Na2BaPtH8 (P-3m1); DFT-HSE06; calculated smallest direct gap: 3.22 eV; calculated E$_{g}$^SOC: 2.17 eV; calculated lowest direct energy gap with spin–orbit effects: 3.25 eV
AgAuF$_{3}$ (No. 14); DFT-HSE06; calculated smallest direct gap: 2.22 eV; calculated E$_{g}$^SOC: 2.06 eV; calculated lowest direct energy gap with spin–orbit effects: 2.20 eV
C$_{10}$H$_{12}$O$_{4}$S (No. 4); DFT-HSE06; calculated smallest direct gap: 5.27 eV; calculated E$_{g}$^SOC: 5.24 eV
FePdCl$_{6}$ (No. 15); r²SCAN+U+rVV10; calculated smallest direct gap: 0.81 eV
Li$_{3}$Tm$_{2}$ScSe$_{6}$ (No. 12); DFT-HSE06 (remark: 4f levels left out); calculated smallest direct gap: 2.90 eV
Ba$_{2}$CaAg$_{2}$CuF$_{14}$ (No. 15); DFT-HSE06; calculated smallest direct gap: 0.90 eV
Sr$_{2}$CuFeO$_{3}$S (No. 129); DFT-HSE06; calculated smallest direct gap: 2.45 eV
AlPO$_{4}$ (No. 4); DFT-HSE06; calculated smallest direct gap: 7.44 eV; calculated E$_{g}$^SOC: 7.43 eV [expt.: AlPO4 (phase not stated): optical gap 8.1 eV]
Na3Ca3GaP4 (P63mc); DFT-HSE06; calculated smallest direct gap: 1.50 eV; calculated E$_{g}$^SOC: 1.49 eV
roterbärite (BiCuPdSe$_{3}$); DFT-HSE06; calculated smallest direct gap: 1.07 eV; calculated E$_{g}$^SOC: 0.83 eV; calculated lowest direct energy gap with spin–orbit effects: 0.85 eV
YbRu$_{2}$O$_{6}$ (No. 162); DFT-HSE06; calculated smallest direct gap: 1.02 eV
Na$_{6}$(PF$_{6}$)F$_{6}$ (No. 2); DFT-HSE06; calculated smallest direct gap: 2.20 eV
CaTi2O5 (Pbam); DFT-HSE06; calculated smallest direct gap: 4.35 eV; calculated E$_{g}$^SOC: 4.29 eV
Ca2CeWO6 (R-3); DFT-HSE06; calculated smallest direct gap: 1.67 eV
Gd$_{3}$ONSe$_{2}$ (No. 12); DFT-r2SCAN; calculated smallest direct gap: 2.24 eV
Ba$_{3}$BeON$_{2}$ (No. 123); DFT-HSE06; calculated smallest direct gap: 1.51 eV; calculated E$_{g}$^SOC: 1.39 eV
C$_{14}$H$_{12}$N$_{4}$ (No. 2); DFT-HSE06; calculated smallest direct gap: 3.51 eV; calculated E$_{g}$^SOC: 3.50 eV
Ba$_{2}$Co(BO$_{3}$)$_{2}$ (No. 12); r²SCAN+U; calculated smallest direct gap: 3.55 eV
ZnSb (P21/c); DFT-HSE06; calculated smallest direct gap: 0.54 eV; calculated E$_{g}$^SOC: 0.48 eV; calculated lowest direct energy gap with spin–orbit effects: 0.48 eV [expt.: ZnSb (orthorhombic, Pbca): band gap 0.5 eV (indirect)]
MnAlSi (No. 62); DFT-HSE06; calculated smallest direct gap: 2.21 eV; calculated E$_{g}$^SOC: 1.93 eV
PaOTeBr (No. 160); DFT-HSE06; calculated smallest direct gap: 0.84 eV; calculated E$_{g}$^SOC: 0.79 eV; calculated lowest direct energy gap with spin–orbit effects: 0.80 eV
InSbBr$_{6}$ (No. 5); DFT-HSE06; calculated smallest direct gap: 3.35 eV; calculated E$_{g}$^SOC: 2.81 eV; calculated lowest direct energy gap with spin–orbit effects: 3.25 eV
Ca2NiTaO6 (P21/m); DFT-HSE06; calculated smallest direct gap: 0.69 eV
GaSnO(BO3) (Pnma); DFT-HSE06; calculated smallest direct gap: 4.06 eV; calculated E$_{g}$^SOC: 3.95 eV; calculated lowest direct energy gap with spin–orbit effects: 4.04 eV
Y2SnSe4 (Cmcm); DFT-HSE06; calculated smallest direct gap: 2.05 eV; calculated E$_{g}$^SOC: 1.51 eV; calculated lowest direct energy gap with spin–orbit effects: 2.02 eV
Fr$_{3}$Ca$_{2}$I$_{2}$Cl$_{5}$ (No. 139); DFT-HSE06; calculated smallest direct gap: 5.30 eV; calculated E$_{g}$^SOC: 4.91 eV; calculated lowest direct energy gap with spin–orbit effects: 4.91 eV
K$_{7}$CaY$_{2}$B$_{15}$O$_{30}$ (No. 155); DFT-HSE06; calculated smallest direct gap: 6.17 eV; calculated E$_{g}$^SOC: 6.15 eV
K$_{5}$GaI$_{6}$ (No. 12); r²SCAN+rVV10; calculated smallest direct gap: 3.94 eV; calculated E$_{g}$^SOC: 3.86 eV
MnSb2O6 (P321); r²SCAN+U; calculated smallest direct gap: 1.07 eV; calculated E$_{g}$^SOC: 1.08 eV [expt.: MnSb2O6 (P321): band gap 1.78 eV (nanostructure, photoacoustic spectroscopy)]
schafarzikite-type ZnSb$_{2}$O$_{4}$; DFT-HSE06; calculated smallest direct gap: 3.66 eV; calculated E$_{g}$^SOC: 3.62 eV; calculated lowest direct energy gap with spin–orbit effects: 3.65 eV
K2Os3WO12 (Cm); DFT-HSE06; calculated smallest direct gap: 0.83 eV
PbCl$_{6}$F$_{2}$ (No. 2); DFT-HSE06; calculated smallest direct gap: 2.34 eV; calculated E$_{g}$^SOC: 1.91 eV; calculated lowest direct energy gap with spin–orbit effects: 2.37 eV